Simulation summary

When beta-Sn3N4 (P63/m) is calculated with PBE, the unit-cell parameter a is 8.937 Å, the c-axis lattice parameter is 3.470 Å, the density is 5.703 g/cm^3, the average nearest-neighbour interatomic distance is 2.051 Å and the minimum distance between any two atoms is 2.047 Å. Measurements on Sn3N4 (γ, spinel, Fd-3m) find a density of 7.42 g/cm³.

We ran PBE on rhombohedral Sn2ZrTiO6 (R3m) and found that its unit-cell parameter a is 5.777 Å and its c-axis lattice parameter is 14.46 Å.

When a substitutional La impurity at the Zr site in orthorhombic ordered Hf0.5Zr0.5O2 (Pban) (1 in 4) is calculated with PBEsol, the unit-cell parameter a is 5.150 Å, the lattice parameter b is 5.221 Å, the c-axis lattice parameter is 5.129 Å, the average of the 8 shortest interatomic distances from the doping site is 2.416 Å and the lattice volume change on a per-atom basis is 4.995 %.

We ran r2SCAN on Ga substituting for Ti (site 1 of 2) in Ti5SiN8 (I-4) (1 in 10) and found that its unit-cell parameter a is 6.996 Å, its c-axis lattice parameter is 6.945 Å, its average of the 4 shortest interatomic distances from the doping site is 1.922 Å and its lattice volume change on a per-atom basis is -0.055 %.

When geikielite (MgTiO3) (R-3) is calculated with PBEsol, the unit-cell parameter a is 5.050 Å, the c-axis lattice parameter is 13.85 Å, the density is 3.913 g/cm^3, the average nearest-neighbour interatomic distance is 1.901 Å and the mean nearest-neighbour (NN) distance of magnesium for a coordination number of 6 is 2.098 Å. As measured, it has a = 5.054, c = 13.898 Å (ilmenite, ceramic, hexagonal setting, X-ray diffraction) and a density of 3.85 g/cm³ (hexagonal, 298 K).

When a substitutional Se impurity at the N site (next to 6 Sc) in rhombohedral Y2Sc2InN5 (R-3m) (20% Se) is calculated with r2SCAN, the unit-cell parameter a is 3.425 Å, the c-axis lattice parameter is 42.93 Å, the average of the 6 shortest interatomic distances from the doping site is 2.715 Å and the lattice volume change on a per-atom basis is 12.16 %.

When a substitutional Sb impurity at the Te site (site 4 of 5) in trigonal Cd5ZnSeTe5 (P3m1) (1 in 15) is calculated with r2SCAN, the unit-cell parameter a is 4.509 Å, the c-axis lattice parameter is 22.46 Å, the average of the 4 shortest interatomic distances from the doping site is 2.764 Å and the lattice volume change on a per-atom basis is -0.263 %.

We ran PBE on As substituting for S (next to 1 Sn and 2 Ti) in a sheet of TiSnS4 (under -3% of biaxial strain in its plane, 1 in 24) and found that its unit-cell parameter a is 3.446 Å, its lattice parameter b is 6.117 Å, its vertical distance between the top and bottom atoms is 3.530 Å, its average of the 3 shortest interatomic distances from the doping site is 2.535 Å and its per-atom area change ΔA/A0 is 0.000 %.

We ran PBE on monoclinic ScBN2 (C2/m) and found that its unit-cell parameter a is 11.21 Å, its lattice parameter b is 2.702 Å, its c-axis lattice parameter is 5.508 Å, its density is 3.701 g/cm^3, its average nearest-neighbour interatomic distance is 1.654 Å and its conventional unit cell angle β is 115.7 °.

We ran PBEsol on a substitutional Sr impurity at the K site (6-fold site) in monoclinic K3GaO3 (C2/m) (1 in 12) and found that its unit-cell parameter a is 7.047 Å, its lattice parameter b is 11.24 Å, its c-axis lattice parameter is 6.452 Å, its average of the 6 shortest interatomic distances from the doping site is 2.613 Å and its lattice volume change on a per-atom basis is 1.961 %.

We ran PBEsol on a substitutional H impurity at the O site in tetragonal K2NiO2 (I4/mmm) (under -1% of biaxial strain in the (001) plane, 1 in 10) and found that its unit-cell parameter a is 3.879 Å, its c-axis lattice parameter is 12.65 Å, its mean nearest-neighbor distance dNN of the dopant site is 1.578 Å and its lattice volume change on a per-atom basis is -0.370 %.

When trigonal Au3AgIn (P3m1) is calculated with r2SCAN, the unit-cell parameter a is 4.553 Å and the c-axis lattice parameter is 5.693 Å.

We ran PBE on a substitutional Sb impurity at the C site in rhombohedral SnCSi6 (R3m) (1 in 4) and found that its unit-cell parameter a is 7.687 Å, its c-axis lattice parameter is 9.401 Å, its average of the 4 shortest interatomic distances from the doping site is 2.729 Å and its lattice volume change on a per-atom basis is 5.146 %.

When orthorhombic FeNiB2 (Pmn21) is calculated with PBEsol, the unit-cell parameter a is 3.071 Å, the lattice parameter b is 5.096 Å, the c-axis lattice parameter is 3.931 Å, the density is 7.351 g/cm^3, the average nearest-neighbour interatomic distance is 1.959 Å and the minimum distance between any two atoms is 1.852 Å.

We ran r2SCAN+rVV10 on hexagonal BN (P-6m2) and found that its unit-cell parameter a is 2.502 Å and its c-axis lattice parameter is 6.454 Å. When it is measured, a = 2.504, c = 6.674 Å (α-BN, graphite type).

We ran PBE on monoclinic Ta2Nb2TiC5 (Cm) and found that its unit-cell parameter a is 10.45 Å, its lattice parameter b is 3.148 Å and its c-axis lattice parameter is 7.715 Å.

We ran r2SCAN on a substitutional Cd impurity at the In site (site 2 of 2) in monoclinic ordered In0.4Ga0.6As (Cm) (1 in 6) and found that its unit-cell parameter a is 7.134 Å, its lattice parameter b is 4.124 Å, its c-axis lattice parameter is 17.11 Å, its average of the 4 shortest interatomic distances from the doping site is 2.590 Å and its lattice volume change on a per-atom basis is -0.398 %.

We ran r2SCAN on Nb substituting for Ta in TaMoC2 (P-6m2) (11.1% Nb) and found that its unit-cell parameter a is 2.978 Å, its c-axis lattice parameter is 5.697 Å, its average of the 6 shortest interatomic distances from the doping site is 2.276 Å and its lattice volume change on a per-atom basis is 0.024 %.

When tetragonal InSc2AlN4 (P-4m2) is calculated with r2SCAN, the unit-cell parameter a is 3.403 Å and the c-axis lattice parameter is 9.446 Å.

When rhombohedral ordered KCl0.75Br0.25 (R-3m) is calculated with PBEsol, the unit-cell parameter a is 4.466 Å and the c-axis lattice parameter is 43.83 Å.

We ran r2SCAN on wurtzite HgTe (P63mc) and found that its unit-cell parameter a is 4.644 Å, its c-axis lattice parameter is 7.629 Å, its density is 7.649 g/cm^3, its average nearest-neighbour interatomic distance is 2.848 Å and its minimum distance between any two atoms is 2.848 Å. In the lab, HgTe (F-43m) shows a density of 8.17 g/cm³.

When a substitutional O impurity at the N site (site 2 of 5) in monoclinic Ta2W4CN5 (Cm) (20% O) is calculated with r2SCAN, the unit-cell parameter a is 5.886 Å, the lattice parameter b is 5.723 Å, the c-axis lattice parameter is 7.740 Å and the lattice volume change on a per-atom basis is 2.436 %.

We ran r2SCAN on a substitutional Al impurity at the Pb site in orthorhombic TlPbI3 (Cmcm) (1 in 6) and found that its unit-cell parameter a is 4.621 Å, its lattice parameter b is 15.16 Å, its c-axis lattice parameter is 11.80 Å, its average of the 6 shortest interatomic distances from the doping site is 2.974 Å and its lattice volume change on a per-atom basis is -2.478 %.

We ran PBEsol on CoNi3Si8 (Pm-3m) and found that its unit-cell parameter a is 5.353 Å.